Calculated properties

trigonal LaCu3S3 (space group P-31m, trigonal) by HSE06 → volume per atom 19.1 Å³ per atom
hexagonal HoScOs (space group P-62m, hexagonal) by r²SCAN → volume per atom 21.1 Å³ per atom
Mn3Ni7Ge2 (space group I4/mmm) by r²SCAN → volume per atom 11.8 Å³ per atom
monoclinic K2In2SnO6 (space group C2/m, monoclinic) by r²SCAN → volume per atom 15.5 Å³ per atom
MgZn2-type KAu2 by r²SCAN → volume per atom 22.8 Å³ per atom; vs experimental value: volume = 22.34 Å³/atom (diffraction)
cubic Ag3Sn2Si3P6 (space group I-43m, cubic) by r²SCAN → volume per atom 20.1 Å³ per atom; vs experimental value: volume = 19.60 Å³/atom (diffraction)
orthorhombic Tm4BS3 (space group Cmmm, orthorhombic) by r²SCAN → volume per atom 19.7 Å³ per atom
ScCo3C (space group Pm-3m) by r²SCAN → volume per atom 11.2 Å³ per atom
monoclinic Mg2Ni2Ge (space group C2/c, monoclinic) by r²SCAN → volume per atom 15.1 Å³ per atom
orthorhombic SrCa2CdO4 (space group Cmmm, orthorhombic) by HSEsol → volume per atom 13.9 Å³ per atom
orthorhombic Cu8SiS6 (space group Pmn21, orthorhombic) by r²SCANh → volume per atom 15.5 Å³ per atom
eulytite-type Bi4Ge3O12 by r²SCANh → volume per atom 15.4 Å³ per atom; vs experimental value: volume = 15.34 Å³/atom (diffraction)
orthorhombic VCoAs (space group Pnma, orthorhombic) by r²SCAN → volume per atom 12.9 Å³ per atom
beta-Nb2N by r²SCAN+rVV10 → volume per atom 13.4 Å³ per atom
tetragonal Ni3Cu4Zn (space group P4mm, tetragonal) by r²SCAN → volume per atom 11.2 Å³ per atom
Ca2CoRu3Si4 (space group P-4m2) by r²SCAN → volume per atom 16.4 Å³ per atom